Computed values

Cs4Rb2Mn2O5 [C2/m]
functional: PBE+U
average volume per atom: 26.4 Å3/atom

Mg2PBr [R3m], on the lattice of Mg2PI
functional: PET-OMat-S+D3(BJ) (machine-learned potential)
polycrystalline shear modulus in the Voigt-Reuss-Hill approximation: 7.29 GPa
polycrystalline Young's modulus (Hill): 18.29 GPa
stiffness matrix element C11: 56.35 GPa
stiffness matrix element C12: 30.76 GPa
stiffness matrix element C13: 2.11 GPa
stiffness matrix element C33: 4.07 GPa

ordered Sn0.5Ge0.5O, atomically thin sheet
functional: r²SCAN
electron affinity: 2.44 eV

Al3In [I4/mmm], -1% biaxial strain in the (001) plane
functional: GGA-PBEsol
near-Fermi-level density of states (DOS, window half-width ≈ 0.2 eV): 0.445 states/eV per atom
mean Fermi velocity ⟨vF⟩: 14.26 10⁵ m/s

Ta2AuPd [Pmmm]
functional: r²SCAN
remark: doubtful: it includes the strain energy of another functional's geometry
heat of formation: -0.16 eV per atom

TaW2MoS8 [P3m1]
functional: PBE+D3(BJ)
average volume per atom: 17.7 Å3/atom

CoCu4 [P-1]
functional: GGA-PBEsol
heat of formation: 0.13 eV per atom

GaAlN2 [P3m1]
functional: GW (G0W0 from PBE)
computed min. direct gap: 4.075 eV

MgSiCSe [R3m]
functional: MACE-MPA-0 (machine-learned potential)
stiffness matrix element C44: 5.47 GPa
isotropic Poisson ratio (VRH): 0.373

ordered Ge0.75Sn0.25Se0.5Te0.5 [Pmmm]
functional: PET-MAD-S 1.6 (machine-learned potential)
heat of formation: -0.11 eV per atom

PbSiO3 [Pm-3m], +6.75% shear strain between [001] and [110]
functional: GGA-PBEsol
strain energy: 29.71 meV atom⁻¹
shear component of the stress tensor: 13.84 GPa

TiN, on the lattice of HfN
functional: rSCAN
near-Fermi-level density of states (DOS, window half-width ≈ 0.2 eV): 0.543 states/eV per atom
mean Fermi velocity ⟨vF⟩: 5.838 10⁵ m/s
polycrystalline shear modulus in the Voigt-Reuss-Hill approximation: 107.0 GPa
polycrystalline Young's modulus (Hill): 244.7 GPa
stiffness matrix element C11: 208.0 GPa
stiffness matrix element C12: 67.57 GPa
experiment: unstrained TiN (Fm-3m): shear modulus = 173 GPa (Brillouin scattering), Young's modulus = 343 GPa; unstrained TiN (cubic, Fm-3m): C11 = 625 GPa, C12 = 171 GPa

Li4LaNbN4 [P2/m]
functional: GGA-PBEsol
effective mass of electrons: 0.51 mₑ

MoMn [P4/mmm]
functional: GGA-PBEsol
net spin moment: 0.00 μB per atom

nisbite (NiSb2)
functional: PET-MAD-S 1.6 (machine-learned potential)
average volume per atom: 21.2 Å3/atom
experiment: volume = 20.95 Å³/atom (diffraction)

La2MnSbO7 [Imma]
functional: PBE+U
heat of formation: -2.92 eV per atom